Computed values

| Crystal | Symmetry | System | Functional | Remark | Result | lab value |
|---|---|---|---|---|---|---|
| tetragonal BeCd3Se4 | I-42m, tetragonal | - | PBEsol | - | formation energy -0.6 eV/atom | - |
| tetragonal AgHg2AlSe4 | I-42m, tetragonal | - | LDA | without LO-TO splitting | highest zone-center phonon frequency 353 cm-1 | - |
| Hf4ZrRh | P4/mmm | - | HSE06 | - | lowest optical phonon at the zone centre (negative if imaginary) 51.29 cm⁻¹ | - |
| tetragonal BaSr4Ca | P4/mmm, tetragonal | - | r2SCAN | - | elastic constant C33 15.68 GPa; elastic constant C44 11.77 GPa; Poisson's ratio (Hill average) 0.294 | - |
| monoclinic magnesium pyrovanadate | C2/m, monoclinic | in the Cd2V2O7 lattice | r2SCAN | - | mean distance to the nearest neighbour 1.807 Å; mean distance from the Mg site to its 6 nearest neighbours 2.277 Å | - |
| cubic CaYCuAl | F-43m, cubic | in the CaYCuGa lattice | r²SCAN+rVV10 | - | computed band gap 0.0 eV | - |
| rhombohedral In3BP4 | R3m, rhombohedral | - | PET-MAD-S 1.6 (machine-learned potential) | - | lowest optical phonon at the zone centre (negative if imaginary) 44.27 cm⁻¹ | - |
| orthorhombic ordered Rb0.75K0.25I | Cmmm, orthorhombic | -1% (001) biaxial strain | r²SCAN+D3(BJ)-ATM | without LO-TO splitting | highest zone-center phonon frequency 110 cm-1 | - |
| Cs2KCuF6 double perovskite | - | -2.4% biaxial strain in (111), no Poisson relaxation | r2SCAN | - | lowest optical phonon at the zone centre (negative if imaginary) 72.84 cm⁻¹ | - |
| tetragonal ordered Sr2LaAl0.5In0.5O | I4/mmm, tetragonal | - | HISS | - | density of states within about 0.2 eV of the Fermi level 0.108 states/eV per atom | - |
| orthorhombic HfAu4Zn | Cmmm, orthorhombic | - | PET-MAD-S 1.6 (machine-learned potential) | - | shear modulus (Hill average) 27.16 GPa; Young's modulus (Hill average) 76.10 GPa; Poisson's ratio (Hill average) 0.401; longitudinal speed of sound in a polycrystal 3.180 km/s; transverse speed of sound in a polycrystal 1.292 km/s; elastic Debye temperature 167.6 K | - |
| orthorhombic Cs2Rb2AuI2Br | Cmmm, orthorhombic | - | r2SCAN | - | highest zone-centre vibration of the computed cell 85.46 cm⁻¹; energy of mixing from Cs2Rb2AuBr3 and Cs2Rb2AuI3 in the Cmmm structure 6.184 meV/atom | - |
| ZrWGe2Si2 | C2/m | - | PBEsol | - | formation energy -0.3 eV/atom | - |
| rhombohedral Ag2SnCdCl6 | R3, rhombohedral | - | PBEsol | - | static dielectric constant 16 | - |
| orthorhombic WRu2Cu | Ama2, orthorhombic | - | PBEsol | - | density of states within about 0.2 eV of the Fermi level 0.746 states/eV per atom; shear modulus (Hill average) 117.9 GPa; Young's modulus (Hill average) 312.5 GPa; Poisson's ratio (Hill average) 0.325; longitudinal speed of sound in a polycrystal 5.718 km/s; transverse speed of sound in a polycrystal 2.913 km/s | - |
| orthorhombic La2AlSi | Amm2, orthorhombic | - | r2SCAN | - | electron-phonon coupling constant λ 0.559; electrons' mean free path at 300 K 2.667 nm | - |
| cubic Au3Zn | Pm-3m, cubic | - | SCAN | - | volume 16 Å³/atom | Au3Zn (Cmce): volume 16.26 Å³/atom (diffraction) |
| triclinic ordered BaSi0.75Ge0.25O3 | P1, triclinic | - | PBEsol | - | volume 16 Å³/atom | - |
| orthorhombic ordered Cd0.4Mg0.6S0.6Se0.4 | Imm2, orthorhombic | - | PBEsol | - | formation energy -1.0 eV/atom | - |
| hexagonal ordered RbGaSi0.5Ge0.5 | P-6m2, hexagonal | +2% (0001) biaxial strain | B1WC | - | computed band gap 0.7 eV | - |
| tetragonal Mg4LaAg | P4/mmm, tetragonal | - | SCAN+rVV10 | - | volume 23 Å³/atom | - |
| CoZrF6 | R-3 | at 3 GPa | PBEsol | - | volume 13 Å³/atom | CoZrF6 (Fm-3m) at ambient pressure: volume 15.93 Å³/atom (diffraction) |
| tetragonal V2MoAu | P4/nmm, tetragonal | - | PBEsol | - | elastic constant C33 290.5 GPa; elastic constant C44 66.95 GPa; Poisson's ratio (Hill average) 0.347; longitudinal speed of sound in a polycrystal 5.253 km/s; transverse speed of sound in a polycrystal 2.541 km/s; elastic Debye temperature 348.2 K | - |
| cubic PtGaGe | F-43m, cubic | - | rSCAN | - | density of states within about 0.2 eV of the Fermi level 0.314 states/eV per atom; mean Fermi velocity 9.744 10⁵ m/s | - |
| orthorhombic WMoIrCo | Pmmm, orthorhombic | +2.4% (001) biaxial strain | optPBE-vdW | - | density of states within about 0.2 eV of the Fermi level 0.598 states/eV per atom; mean Fermi velocity 5.382 10⁵ m/s; energy relative to the unstrained cell 23.91 meV/atom; mean in-plane stress, positive in tension 11.03 GPa | - |
| rhombohedral gallium | R-3m, rhombohedral | - | PBEsol | - | density of states within about 0.4 eV of the Fermi level 0.279 states/eV per atom | - |
| tetragonal C2HgN2 | I-42d, tetragonal | external pressure of 1 GPa | r²SCAN+D3(BJ) | - | change in volume -6.955 % | - |
| HgGa4Bi4Te | R3m | on the lattice of HgGa4Sb4Te | PBEsol | - | density of states within about 0.2 eV of the Fermi level 0.063 states/eV per atom | - |
| tetragonal CaMgZn2Cd | I-4m2, tetragonal | - | r2SCAN | - | formation energy -0.2 eV/atom | - |
| cubic MnGa4 | Im-3m, cubic | external pressure of 8 GPa | rMS-RPBEl | - | volume 16 Å³/atom | - |
| rhombohedral NaH3N3C3O3Cl | R3m, rhombohedral | -2.25% biaxial strain in (0001), no Poisson relaxation | HLE16 | - | mean electronic relative permittivity 2.135; long-wavelength refractive index (mean over directions) 1.461; birefringence (extraordinary less ordinary index) -0.246 | - |
| orthorhombic MgRhZn | Imma, orthorhombic | in the MgAgZn lattice | PBEsol | - | density of states within about 0.2 eV of the Fermi level 0.805 states/eV per atom; Drude plasma energy (mean over directions) 4.609 eV; resistivity times mean free path, ρλ (mean over directions) 11.58 10⁻¹⁶ Ω m² | - |